Computed values

formula, space group, case, theory, remark, result, experiment
CsInO2, P63/mmc, -, WC, -, electron effective mass m* 0.28 m_0, -
rhombohedral BiSbSTe2, R3m, -, hybrid DFT (HSE06), -, computed VBM–CBM gap 0.5 eV, -
BiSbS3, -, two-dimensional crystal, PBE0@PBE, -, IP 6.6 eV, -
orthorhombic LaYHf2O7, Imma, +1% biaxial strain in the (100) plane, DFT-PBEsol, -, longest O bond length in the first coordination shell 2.360 angstrom; lattice strain Δd/d0 of the (100) planes -0.751 %, -
CaLaScO4, I4mm, -, MACE-MPA-0 (machine-learned potential), -, lowest optical phonon frequency at Γ (imaginary shown as negative) -105.5 cm⁻¹, -
monoclinic MnFe2Ni3, P2/m, +2% biaxial strain in the (001) plane, DFT-PBE, -, longest Fe bond length in the first coordination shell 2.642 angstrom; lattice strain Δd/d0 of the (001) planes -1.178 %, -
monoclinic ordered MoSe0.75S1.25, Cm, -3.6% biaxial strain in the (100) plane, GFN1-xTB (tight binding), doubtful: it relaxed to a cell whose proportions differ from the given one's by over 8%, electron effective mass m* 0.86 m_0, -
hexagonal KHfAsCl2, P-6m2, -, PET-OMat-S (machine-learned potential), -, atomic volume 31 Å^3/atom, -
monoclinic InGaNAs, Cm, -, PET-MAD-S 1.6 (machine-learned potential), -, E_form -0.1 eV atom⁻¹, -
ScAl3O6, R-3, -, DFT-PBE, doubtful: it includes the strain energy of another functional's geometry, E_form -3.1 eV atom⁻¹, -
monoclinic Hf2CN, C2/m, C2/m order, DFT-PBE, -, unit cell dimension a 16.62 angstrom; unit-cell edge length b 3.203 angstrom; cell parameter along the c axis 5.513 angstrom; D_calc 13.00 g/cm^3; average nearest-neighbor distance 2.294 angstrom; conventional unit-cell parameter β 90.02 °, -
hexagonal WN, P63mc, -, PET-OMat-S (machine-learned potential), -, atomic volume 12 Å^3/atom, WN (P-6m2): volume 10.23 Å³/atom (diffraction)
tetragonal WSi2, I4/mmm, +1% biaxial strain in the (001) plane, revTPSS, -, density of states within about 0.2 eV of the Fermi energy 0.084 states/eV per atom, -
orthorhombic Li6CoMnN4, I222, "+1.5% biaxial strain in the (001) plane, other dimensions held", AM05, doubtful, density of states within about 0.4 eV of the Fermi energy 0.407 states/eV per atom, -
tetragonal BaCoAgIn2, I4mm, -, DFT-PBEsol, -, "D_calc 7.516 g/cm^3; average nearest-neighbor distance 2.756 angstrom; unit cell dimension a 4.541 angstrom; cell parameter along the c axis 11.44 angstrom; ⟨dNN⟩ (Co site, 5-fold coordination) 2.593 angstrom", -
hexagonal V2NbN3, P-6, -, DFT-PBEsol, -, density of states within about 0.2 eV of the Fermi energy 0.281 states/eV per atom, -